[r²SCAN] ferroelectric LiNbO3 (R3c), (11-20) surface, 10.4 Å film (remark: doubtful: it includes the strain energy of another functional's geometry): surface energy = 1.21 J/m²
[GGA-PBEsol] Al₅Co₄Ti₃ (Pm): volume = 13.2 Å³ per atom
[GGA-PBEsol] NbMoN2 (P-6m2): lattice constant a = 2.892 Å, lattice constant c = 5.671 Å, density = 8.768 g/cm³, mean distance to the nearest neighbour = 2.182 Å, shortest distance between two atoms = 2.173 Å
[GGA-PBEsol] zinc-blende CuCl (F-43m), (110) surface, 7.5 Å film: electron affinity = 3.77 eV
[HSE06@PBE] ordered W₀.₅Mo₀.₅SSe (Pm): calculated band gap = 1.33 eV [experiment: W0.5Mo0.5SSe (alloy, P63/mmc): optical gap 1.74 eV (nanostructure, UV-Vis absorbance)]
[GGA-PBE] AlIn3P2Sb2 (Cm): bulk modulus = 48 GPa
[GGA-PBE] ordered W₀.₅Mo₀.₅ (Cmmm): lattice constant a = 3.172 Å, lattice constant b = 4.496 Å, lattice constant c = 4.470 Å, density = 14.58 g/cm³, mean distance to the nearest neighbour = 2.741 Å, shortest distance between two atoms = 2.741 Å
[LDA] nickel bromide (R-3m), free-standing 2D crystal, 1-layer slab: electron affinity = 5.55 eV
[PBE+D3(BJ)] ordered WS₀.₅Se₁.₅ (P3m1), phosphorus-on-sulfur substitution, 1/4 substitution: substitution energy = 1.63 eV
[MACE-MPA-0+D3(BJ) (machine-learned potential)] ordered InSe₀.₇₅S₀.₂₅ (Pm), free-standing 2D crystal, 1-layer slab: formation energy = -0.46 eV per atom
[PBE0@PBE] β-gallium oxide, (100) surface plane, thickness t = 6.1 Å: calculated smallest direct gap = 4.464 eV [experiment: bulk Ga2O3 (β, C2/m): smallest direct gap 4.9 eV (ARPES)]
[GGA-PBE] scandium niobate (Pmc2₁), tantalum-on-niobium substitution, 1/4 substitution: substitution energy = -0.50 eV
[GGA-PBEsol] Ga₃InAl₂N₆ (P31m): formation energy = -0.78 eV per atom
[GGA-PBE] ordered W₀.₅Mo₀.₅Te₂ (P2₁/m), selenium-on-tellurium substitution (site 3 of 4), 1/16 substitution: density of states within about 0.4 eV of the Fermi level = 0.327 states/eV per atom
[GGA-PBE] FeMnO₂ (I4₁/amd), (001) surface plane, thickness t = 6.7 Å: surface energy = 0.43 J/m²
[GGA-PBE] Y2ScInN4 (R3m): volume = 13.5 Å³ per atom
[r²SCAN] Ag₂SbPS₆ (Cm) (remark: doubtful): mean electron effective mass = 0.87 electron masses
[GGA-PBE] zinc blende Si₀.₅Ge₀.₅ (F-43m): formation energy = 0.03 eV per atom
[r²SCAN] MgCd4STe4 (Cm): calculated widest gap near the Fermi level = 1.353 eV, calculated gap between filled and empty levels = 1.353 eV
[LDA] Al₃Cu₃Ru₄ (C2/m), (100) surface plane, thickness t = 21.8 Å: density of states within about 0.2 eV of the Fermi level = 0.791 states/eV per atom
[MACE-MPA-0 (machine-learned potential)] iron diantimonide (Pnnm), (001) surface plane, thickness t = 6.2 Å: surface energy = 0.94 J/m²
[GGA-PBE] AuIrRb₄C₄ (P-3m1), (11-20) surface plane, thickness t = 5.5 Å: ionization potential = 1.12 eV
[GGA-PBE] Pb₂Sr₂As₃Cl₃ (Cm): formation energy = -1.07 eV per atom
[GGA-PBEsol] C, B substituting for C in a sheet, 1 in 32: work function = 5.22 eV
[SevenNet-0 (machine-learned potential)] ordered In₀.₂₅Ga₀.₇₅As₀.₂₅P₀.₂₅Sb₀.₅ (Cm): volume = 27.4 Å³ per atom
[LDA] cubic boron arsenide: bulk modulus = 143 GPa [experiment: bulk modulus 148 GPa (zinc blende)]
[GGA-PBEsol] tetragonal tungsten trioxide (P4/nmm), niobium-on-tungsten substitution, (001)-oriented, in-plane biaxial strain of -1%, 1 of 8 sites doped: lattice constant a = 5.284 Å, lattice constant c = 3.979 Å, mean distance from the doped site to its 5 nearest neighbours = 1.911 Å, change in volume per atom = 0.561 %
[GGA-PBEsol] tritin tetroxide (P4₂/mbc): hole mass (harmonic mean over directions) = 1.037 m_e, highest zone-centre vibration of the computed cell = 594.9 cm⁻¹
[rev-vdW-DF2] PbYPS (P4/mmm), (110) surface plane, thickness t = 11.6 Å (remark: doubtful: it includes the strain energy of another functional's geometry): surface energy = 0.63 J/m²
[LDA] zinc blende copper(I) iodide, neutral iodine self-interstitial, 32-atom supercell, I-rich conditions: formation energy = 2.10 eV
[r²SCAN] Sc3BIn (R-3m), C substituting for B, 1 in 7 (remark: doubtful: it includes the strain energy of another functional's geometry): substitution energy = -1.61 eV
[GGA-PBEsol] sinoite (disilicon dinitride oxide), aluminum-on-silicon substitution, 1/12 substitution: calculated widest gap near the Fermi level = 4.808 eV, calculated gap between filled and empty levels = 0.000 eV